{"formula": "Ag5BiS5", "sg": "C2/m, no. 12", "xc": "r2SCAN meta-GGA", "shear elastic modulus [GPa]": 19.7, "Young's modulus [GPa]": 52.2, "ν": 0.32, "mass density [g/cm3]": 6.59, "bulk modulus −V(∂P/∂V) [GPa]": 46.2, "universal anisotropy index (5G_V/GR + KV/KR − 6)": 1.3}
{"formula": "PbPtO2", "sg": "Imma, no. 74", "xc": "r2SCAN meta-GGA", "shear elastic modulus [GPa]": 22.8, "Young's modulus [GPa]": 63.7, "ν": 0.40, "mass density [g/cm3]": 11.7, "bulk modulus −V(∂P/∂V) [GPa]": 97.1, "universal anisotropy index (5G_V/GR + KV/KR − 6)": 9.6}
{"formula": "maleevite (BaSi2B2O8)", "xc": "r2SCAN meta-GGA", "shear elastic modulus [GPa]": 59.5, "Young's modulus [GPa]": 142, "ν": 0.19, "mass density [g/cm3]": 3.75, "bulk modulus −V(∂P/∂V) [GPa]": 65.0, "universal anisotropy index (5G_V/GR + KV/KR − 6)": 0.84}
{"formula": "La2CoScO6", "sg": "Fm-3m, no. 225", "xc": "r²SCAN+U", "shear elastic modulus [GPa]": 108, "Young's modulus [GPa]": 274, "ν": 0.27, "mass density [g/cm3]": 6.68, "bulk modulus −V(∂P/∂V) [GPa]": 197, "universal anisotropy index (5G_V/GR + KV/KR − 6)": 0.41}
{"formula": "Ba2ZnSbAs", "sg": "P2_1/m, no. 11", "xc": "r²SCAN+rVV10", "shear elastic modulus [GPa]": 16.6, "Young's modulus [GPa]": 42.4, "ν": 0.28, "mass density [g/cm3]": 5.16, "bulk modulus −V(∂P/∂V) [GPa]": 30.5, "universal anisotropy index (5G_V/GR + KV/KR − 6)": 1.0}
{"formula": "CoNi4Rh4", "sg": "I4/mmm, no. 139", "xc": "r2SCAN meta-GGA", "shear elastic modulus [GPa]": 104, "Young's modulus [GPa]": 271, "ν": 0.30, "mass density [g/cm3]": 10.6, "bulk modulus −V(∂P/∂V) [GPa]": 223, "universal anisotropy index (5G_V/GR + KV/KR − 6)": 1.2}
{"formula": "Sr2MgRh3As4", "sg": "P-4m2", "xc": "r2SCAN meta-GGA", "shear elastic modulus [GPa]": 39.5, "Young's modulus [GPa]": 105, "ν": 0.32, "mass density [g/cm3]": 6.83, "bulk modulus −V(∂P/∂V) [GPa]": 97.9, "universal anisotropy index (5G_V/GR + KV/KR − 6)": 0.29}
{"formula": "Ti4AlC2Se", "sg": "P-6m2", "xc": "r2SCAN meta-GGA", "shear elastic modulus [GPa]": 126, "Young's modulus [GPa]": 296, "ν": 0.18, "mass density [g/cm3]": 4.88, "bulk modulus −V(∂P/∂V) [GPa]": 155, "universal anisotropy index (5G_V/GR + KV/KR − 6)": 0.01}
{"formula": "Ti5MoC6", "sg": "C2/m, no. 12", "xc": "r2SCAN meta-GGA", "shear elastic modulus [GPa]": 207, "Young's modulus [GPa]": 498, "ν": 0.20, "mass density [g/cm3]": 5.57, "bulk modulus −V(∂P/∂V) [GPa]": 281, "universal anisotropy index (5G_V/GR + KV/KR − 6)": 0.02}
{"formula": "Ti2MoSb", "sg": "P4/mmm", "xc": "r2SCAN meta-GGA", "shear elastic modulus [GPa]": 68.8, "Young's modulus [GPa]": 179, "ν": 0.30, "mass density [g/cm3]": 7.54, "bulk modulus −V(∂P/∂V) [GPa]": 153, "universal anisotropy index (5G_V/GR + KV/KR − 6)": 0.29}
{"formula": "Cu5Zn", "sg": "Cmmm, no. 65", "xc": "r2SCAN meta-GGA", "shear elastic modulus [GPa]": 52.8, "Young's modulus [GPa]": 142, "ν": 0.35, "mass density [g/cm3]": 9.02, "bulk modulus −V(∂P/∂V) [GPa]": 153, "universal anisotropy index (5G_V/GR + KV/KR − 6)": 2.1}
{"formula": "O3-type NaCrS2", "sg": "R-3m", "xc": "r2SCAN meta-GGA", "shear elastic modulus [GPa]": 43.5, "Young's modulus [GPa]": 107, "ν": 0.23, "mass density [g/cm3]": 3.23, "bulk modulus −V(∂P/∂V) [GPa]": 64.6, "universal anisotropy index (5G_V/GR + KV/KR − 6)": 0.55, "lab value": "density 3.3 g/cm³ (caswellsilverite, calculated from cell, X-ray)"}
{"formula": "KSeO2F (potassium fluoroselenite)", "sg": "P2_1/m, no. 11", "xc": "r2SCAN meta-GGA", "shear elastic modulus [GPa]": 11.1, "Young's modulus [GPa]": 28.3, "ν": 0.27, "mass density [g/cm3]": 3.06, "bulk modulus −V(∂P/∂V) [GPa]": 19.8, "universal anisotropy index (5G_V/GR + KV/KR − 6)": 0.89}
{"formula": "CaPd2In2", "sg": "P2_1/m, no. 11", "xc": "r2SCAN meta-GGA", "shear elastic modulus [GPa]": 27.0, "Young's modulus [GPa]": 72.4, "ν": 0.34, "mass density [g/cm3]": 7.39, "bulk modulus −V(∂P/∂V) [GPa]": 73.7, "universal anisotropy index (5G_V/GR + KV/KR − 6)": 0.69}
{"formula": "BaSn(OH)6", "sg": "P21/c", "xc": "r2SCAN meta-GGA", "shear elastic modulus [GPa]": 22.5, "Young's modulus [GPa]": 57.7, "ν": 0.28, "mass density [g/cm3]": 4.10, "bulk modulus −V(∂P/∂V) [GPa]": 43.7, "universal anisotropy index (5G_V/GR + KV/KR − 6)": 0.32}
{"formula": "YNbPt6", "sg": "P4/mmm", "xc": "r2SCAN meta-GGA", "shear elastic modulus [GPa]": 99.6, "Young's modulus [GPa]": 260, "ν": 0.30, "mass density [g/cm3]": 17.1, "bulk modulus −V(∂P/∂V) [GPa]": 221, "universal anisotropy index (5G_V/GR + KV/KR − 6)": 0.14}
{"formula": "TiTa5C6", "sg": "C2/m, no. 12", "xc": "r2SCAN meta-GGA", "shear elastic modulus [GPa]": 229, "Young's modulus [GPa]": 557, "ν": 0.22, "mass density [g/cm3]": 12.9, "bulk modulus −V(∂P/∂V) [GPa]": 327, "universal anisotropy index (5G_V/GR + KV/KR − 6)": 0.17, "lab value": "TiTa5C6 (alloy, Fm-3m): Young's modulus 544 GPa"}
{"formula": "Sc8C4O", "sg": "R-3m, no. 166", "xc": "r2SCAN meta-GGA", "shear elastic modulus [GPa]": 74.3, "Young's modulus [GPa]": 182, "ν": 0.23, "mass density [g/cm3]": 3.45, "bulk modulus −V(∂P/∂V) [GPa]": 110, "universal anisotropy index (5G_V/GR + KV/KR − 6)": 0.59}
{"formula": "Ta2CTeSe", "sg": "P3m1", "xc": "r²SCAN+rVV10", "shear elastic modulus [GPa]": 49.6, "Young's modulus [GPa]": 120, "ν": 0.21, "mass density [g/cm3]": 10.5, "bulk modulus −V(∂P/∂V) [GPa]": 56.7, "universal anisotropy index (5G_V/GR + KV/KR − 6)": 3.4}
{"formula": "K2GdF5", "sg": "Pnma, no. 62", "xc": "r2SCAN meta-GGA", "shear elastic modulus [GPa]": 21.6, "Young's modulus [GPa]": 54.8, "ν": 0.27, "mass density [g/cm3]": 4.21, "bulk modulus −V(∂P/∂V) [GPa]": 38.0, "universal anisotropy index (5G_V/GR + KV/KR − 6)": 0.29}
{"formula": "CaNiRuGa2", "sg": "I-4m2, no. 119", "xc": "r2SCAN meta-GGA", "shear elastic modulus [GPa]": 40.9, "Young's modulus [GPa]": 107, "ν": 0.31, "mass density [g/cm3]": 6.45, "bulk modulus −V(∂P/∂V) [GPa]": 91.8, "universal anisotropy index (5G_V/GR + KV/KR − 6)": 0.14}
{"formula": "SrMgIr2Si", "sg": "P4/nmm", "xc": "r2SCAN meta-GGA", "shear elastic modulus [GPa]": 62.0, "Young's modulus [GPa]": 159, "ν": 0.28, "mass density [g/cm3]": 9.27, "bulk modulus −V(∂P/∂V) [GPa]": 120, "universal anisotropy index (5G_V/GR + KV/KR − 6)": 0.14}
{"formula": "SrMgAl3", "sg": "I-4m2, no. 119", "xc": "r2SCAN meta-GGA", "shear elastic modulus [GPa]": 41.4, "Young's modulus [GPa]": 98.0, "ν": 0.18, "mass density [g/cm3]": 2.72, "bulk modulus −V(∂P/∂V) [GPa]": 51.2, "universal anisotropy index (5G_V/GR + KV/KR − 6)": 0.15}
{"formula": "RhPdGe2", "sg": "Pmc21", "xc": "r2SCAN meta-GGA", "shear elastic modulus [GPa]": 60.2, "Young's modulus [GPa]": 160, "ν": 0.33, "mass density [g/cm3]": 9.44, "bulk modulus −V(∂P/∂V) [GPa]": 151, "universal anisotropy index (5G_V/GR + KV/KR − 6)": 2.1}
{"formula": "NbFe2", "sg": "Fd-3m", "xc": "r2SCAN meta-GGA", "shear elastic modulus [GPa]": 90.1, "Young's modulus [GPa]": 231, "ν": 0.28, "mass density [g/cm3]": 8.29, "bulk modulus −V(∂P/∂V) [GPa]": 178, "universal anisotropy index (5G_V/GR + KV/KR − 6)": 0.08}
{"formula": "TaAl", "sg": "Cmmm", "xc": "r2SCAN meta-GGA", "shear elastic modulus [GPa]": 67.3, "Young's modulus [GPa]": 178, "ν": 0.32, "mass density [g/cm3]": 10.4, "bulk modulus −V(∂P/∂V) [GPa]": 166, "universal anisotropy index (5G_V/GR + KV/KR − 6)": 8.1}
{"formula": "Sc12Ni6Au", "sg": "Im-3, no. 204", "xc": "r2SCAN meta-GGA", "shear elastic modulus [GPa]": 28.2, "Young's modulus [GPa]": 75.9, "ν": 0.35, "mass density [g/cm3]": 5.07, "bulk modulus −V(∂P/∂V) [GPa]": 83.0, "universal anisotropy index (5G_V/GR + KV/KR − 6)": 0.00}
{"formula": "Zr2CrCoIr2Al2", "sg": "P-4m2, no. 115", "xc": "r2SCAN meta-GGA", "shear elastic modulus [GPa]": 76.8, "Young's modulus [GPa]": 200, "ν": 0.31, "mass density [g/cm3]": 9.78, "bulk modulus −V(∂P/∂V) [GPa]": 171, "universal anisotropy index (5G_V/GR + KV/KR − 6)": 1.3}
{"formula": "full-Heusler LiIrGa2", "xc": "r2SCAN meta-GGA", "shear elastic modulus [GPa]": 42.6, "Young's modulus [GPa]": 116, "ν": 0.36, "mass density [g/cm3]": 10.3, "bulk modulus −V(∂P/∂V) [GPa]": 142, "universal anisotropy index (5G_V/GR + KV/KR − 6)": 7.5}
{"formula": "BaAl2GeO6", "sg": "C2/c, no. 15", "xc": "r2SCAN meta-GGA", "shear elastic modulus [GPa]": 30.3, "Young's modulus [GPa]": 75.9, "ν": 0.25, "mass density [g/cm3]": 4.25, "bulk modulus −V(∂P/∂V) [GPa]": 25.7, "universal anisotropy index (5G_V/GR + KV/KR − 6)": 6.9}
{"formula": "AgCu2MnSe4", "sg": "I-42m, no. 121", "xc": "r2SCAN meta-GGA", "shear elastic modulus [GPa]": 10.9, "Young's modulus [GPa]": 31.0, "ν": 0.42, "mass density [g/cm3]": 5.64, "bulk modulus −V(∂P/∂V) [GPa]": 61.1, "universal anisotropy index (5G_V/GR + KV/KR − 6)": 0.86}
{"formula": "Ni15O28", "sg": "P1, no. 1", "xc": "r²SCAN+U", "shear elastic modulus [GPa]": 47.8, "Young's modulus [GPa]": 117, "ν": 0.22, "mass density [g/cm3]": 4.90, "bulk modulus −V(∂P/∂V) [GPa]": 34.0, "universal anisotropy index (5G_V/GR + KV/KR − 6)": 12}